First-principles data

Q: What does HSE06 give for Au3Li [Pm-3m]?
A: The lowest optical phonon at the zone centre (negative if imaginary) is 88.15 cm⁻¹.

Task: estimate the PBEsol result for TiTaGe [I4/mmm].
Answer: density of states within about 0.2 eV of the Fermi level 0.554 states/eV per atom, shear modulus (Hill average) 39.67 GPa, Young's modulus (Hill average) 109.8 GPa, elastic constant C11 190.0 GPa, elastic constant C12 187.9 GPa and elastic constant C13 86.42 GPa

Q: What does r2SCAN give for Cs4KNaAt6 [C2/m]?
A: The mean electron mass is 0.29 m_e.

Task: estimate the PBEsol result for InHgF3 [Pm-3m].
Answer: bulk modulus 63 GPa

Task: estimate the HSE06 result for chalcopyrite AgGaS2 [I-42d] (uniaxial strain ∥ [110]: -1.2%).
Answer: mean transverse strain 0.419 %

Q: What does PBEsol give for AuGaS2 [P4_2/m] (remark: without LO-TO splitting)?
A: The top optical phonon is 375 cm-1.

Task: estimate the rVV10 result for MoSn3S7Se [P3m1].
Answer: energy of formation -0.45 eV/atom

Task: estimate the r2SCAN result for MgTaRh2 [Fm-3m].
Answer: density 11.20 g/cm³, mean distance to the nearest neighbour 2.705 Å, lattice constant a 6.246 Å and mean distance from the Rh site to its 8 nearest neighbours 2.705 Å

Task: estimate the SCAN result for MgNiCuZn [F-43m].
Answer: density of states within about 0.2 eV of the Fermi level 0.408 states/eV per atom and mean Fermi velocity 7.944 10⁵ m/s

Task: estimate the r2SCAN result for MgWN2 [P6_3mc].
Answer: volume 10.8 Å³/atom

Task: estimate the HISS result for CuCdAlTe3 [Cm].
Answer: calculated band gap 1.90 eV

Task: estimate the PET-OMAD-S (machine-learned potential) result for ordered HfAuIn0.25Ga0.75 [P-43m] (under an applied pressure of 1 GPa) (remark: without LO-TO splitting).
Answer: top optical phonon 198 cm-1

Task: estimate the HSE06 result for vacancy-ordered double perovskite Rb2SnCl6.
Answer: calculated band gap 3.89 eV
Experiment gives it an optical gap of 4.42 eV (powder, diffuse reflectance).

Task: estimate the PBEsol result for Ti2Al3 [C2/m].
Answer: longitudinal speed of sound in a polycrystal 7.158 km/s, transverse speed of sound in a polycrystal 3.926 km/s and elastic Debye temperature 518.1 K

Task: estimate the vdW-DF-cx result for Ir2AgAuSn8 [I4/mmm] (+2.25% [001]/[100] shear strain).
Answer: density of states within about 0.4 eV of the Fermi level 0.443 states/eV per atom

Task: estimate the rVV10 result for ordered In0.5Ga0.5Se0.5Te0.5 [P3m1].
Answer: shear modulus (Hill average) 13.08 GPa, Young's modulus (Hill average) 33.74 GPa, elastic constant C11 60.10 GPa, elastic constant C12 19.37 GPa, elastic constant C13 12.41 GPa and elastic constant C33 39.07 GPa

Task: estimate the PBEsol+SOC result for FrCsPb2F6 [Fm-3m] (remark: doubtful: it includes the strain energy of another functional's geometry).
Answer: energy of mixing from FrPbF3 and CsPbF3 in the Pm-3m structure 0.116 meV/atom

Task: estimate the HSE06 result for ordered Mg0.25Cd0.75S0.5Se0.5 [R3m] (+2% biaxial strain parallel to (0001)).
Answer: strain normal to the (0001) plane -1.567 %

Task: estimate the rVV10 result for HfPt3S8 [P-3m1] (-3% biaxial strain parallel to (0001)).
Answer: energy relative to the unstrained cell 22.30 meV/atom and mean in-plane stress, positive in tension -5.978 GPa

Q: What does r2SCAN give for CaNiRuSi2 [I-4m2]?
A: The energy of formation is -0.73 eV/atom.

Q: What does PBEsol give for beta-GaN (under an applied pressure of 12 GPa) (remark: without LO-TO splitting)?
A: The top optical phonon is 580 cm-1.
As measured, GaN (F-43m) at ambient pressure has a highest zone-centre phonon of 552 cm⁻¹.

Task: estimate the HSE06 result for BaPd2Si [R-3m].
Answer: volume 22.6 Å³/atom

Task: estimate the PBEsol result for Zr2AuGa [Pmmm].
Answer: density 10.04 g/cm³, mean distance to the nearest neighbour 2.934 Å, lattice constant a 3.114 Å, lattice constant b 4.021 Å, lattice constant c 5.930 Å and mean distance from the Ga site to its 12 nearest neighbours 2.969 Å

Task: estimate the PET-OMAD-S (machine-learned potential) result for SrCa2Se3 [P-3m1].
Answer: bulk modulus 48 GPa